Crystal & Symmetry & System & Theory & Result & experiment \\
\hline
SiSe2 & C2/c, monoclinic & Al replacing Si (AlSi), substituted fraction x = 1/12 & PBE+D3(BJ) & lattice parameter a 11.35 Å; length of lattice vector b 5.674 Å; cell length c 5.847 Å; average nearest-neighbor distance at the 4-coordinate dopant site 2.399 Å; relative variation of the volume per atom -0.341 % & - \\
KNi2S2 & I4/mmm & - & PBE & lattice parameter a 3.826 Å; cell length c 12.58 Å; theoretical density 3.980 g/cm³; nearest-neighbor distance averaged over all atoms 2.474 Å; smallest interatomic separation 2.261 Å & a = 3.792, c = 12.819 Å (300 K, synchrotron X-ray powder diffraction) \\
WN2 & Fd-3m, cubic & Ge replacing N (GeN), substituted fraction x = 1/16 & PBE & lattice parameter a 8.723 Å; average nearest-neighbor distance at the 2-coordinate dopant site 2.382 Å; relative variation of the volume per atom 5.217 % & - \\
Sb2SeSTe & P2/m, monoclinic & - & PBE+D3(BJ) & lattice parameter a 7.029 Å; length of lattice vector b 4.062 Å; cell length c 9.761 Å; angle β between the conventional lattice vectors a and c 103.5 degrees & - \\
InSbTe3 & R3m & - & PBE+D3(BJ) & lattice parameter a 4.276 Å; cell length c 29.17 Å; theoretical density 6.680 g/cm³; nearest-neighbor distance averaged over all atoms 2.985 Å; average spacing between adjacent layers 9.723 Å & - \\
SnZnMgSiN4 & I-4, tetragonal & - & PBE & lattice parameter a 4.703 Å; cell length c 8.886 Å; theoretical density 4.942 g/cm³; nearest-neighbor distance averaged over all atoms 1.890 Å; Mg–neighbour distance averaged over the 4 closest atoms 2.113 Å; Zn–neighbour distance averaged over the 4 closest atoms 2.068 Å & - \\
GdLiSe2 & R-3m, rhombohedral & - & PBEsol & lattice parameter a 4.056 Å; cell length c 19.11 Å & - \\
NbN & I4_1md, tetragonal & - & r²SCAN & lattice parameter a 2.904 Å; cell length c 10.31 Å & - \\
TaNbC & P2/m & Hf substituting for Ta (site 1 of 2), 1 in 8 & PBE & lattice parameter a 4.996 Å; length of lattice vector b 3.141 Å; cell length c 10.86 Å; average nearest-neighbor distance at the 3-coordinate dopant site 2.267 Å; relative variation of the volume per atom 0.906 % & - \\
Na5Cl4Br & C2/m, monoclinic & K replacing Na (KNa) (site 3 of 3), substituted fraction x = 1/15 & r²SCAN & lattice parameter a 6.996 Å; length of lattice vector b 4.042 Å; cell length c 16.65 Å; average nearest-neighbor distance at the 6-coordinate dopant site 3.049 Å; relative variation of the volume per atom 2.789 % & - \\
CuAg & P4/nmm, tetragonal & - & r²SCAN & lattice parameter a 2.813 Å; cell length c 7.284 Å; theoretical density 9.880 g/cm³; nearest-neighbor distance averaged over all atoms 2.588 Å; smallest interatomic separation 2.474 Å & CuAg (amorphous): density 9.75 g/cm³ (metallic glass) \\
fluorite-type CoSi2 & Fm-3m, cubic & Zn replacing Co (ZnCo), substituted fraction x = 1/8 & PBE & lattice parameter a 5.404 Å; average nearest-neighbor distance at the 8-coordinate dopant site 2.472 Å; relative variation of the volume per atom 2.620 % & - \\